MgNi2Si [P63/mmc] / SevenNet-l3i5 (machine-learned potential) / second-order elastic constant C44 51.65 GPa / Poisson's ratio (Voigt–Reuss–Hill average) 0.286 / speed of sound (longitudinal, polycrystalline) 5.952 km s⁻¹ / transverse elastic wave velocity in the polycrystal 3.256 km s⁻¹ / Debye characteristic temperature from elastic data 455.6 K
CoZn5O6 [P3m1] / GGA-PBEsol / largest on-site spin moment 2.520 Bohr magnetons
wurtzite LiF [P63mc], +2% biaxial strain in the (0001) plane, other dimensions held / PBEsol+D3(BJ) / theoretical Eg (direct) 7.275 eV; vs experiment: unstrained LiF (Fm-3m): band gap = 13.7 eV (single crystal, optical absorption)
InAlPAs [Pmn21] / TPSS (remark: doubtful: it includes the strain energy of another functional's geometry) / formation energy -0.36 eV per atom
WMoSe2Te2 [P-6m2] / rev-vdW-DF2 / minimum optical phonon frequency ω_min at the Γ point (imaginary modes negative) 25.38 cm^-1
Al4PBi2Sb [Pmm2] / GGA-PBEsol / formation energy -0.05 eV per atom
CdZnO2 [P3m1] / LDA (remark: doubtful: it includes the strain energy of another functional's geometry) / formation energy -1.29 eV per atom
AgIn3 [I4/mmm], +1% equibiaxial strain in (001) / GGA-PBEsol / electronic DOS in a window of about ±0.2 eV centered on the Fermi energy 0.409 states/eV per atom / avg. Fermi velocity vF 12.76 10⁵ m/s / strain energy 1.020 meV per atom / mean in-plane stress σ∥ (positive = tensile) 0.994 GPa
cubic TiC, under uniaxial strain of -1% in the [001] direction / GGA-PBE / atomic volume 10.1 A^3/atom; vs experiment: unstrained TiC (Fm-3m): volume = 10.13 Å³/atom (diffraction)
ScAlBN3 [P3m1] / GGA-PBE / hole conductivity effective mass (directional harmonic mean) 1.302 m_e
CoRuAl2 [P4/mmm], +3% strain along [001], no Poisson relaxation / GGA-PBEsol (remark: without LO-TO splitting) / highest Γ-point phonon frequency 357 cm^-1
WSb2 [Fdd2] / GGA-PBE / density ρ 10.02 g/cm3 / mean NN distance 2.707 Å / unit-cell parameter a 13.01 Å / lattice parameter b 14.09 Å / length of lattice vector c 6.185 Å / avg. NN distance at the W site (6 neighbors) 2.763 Å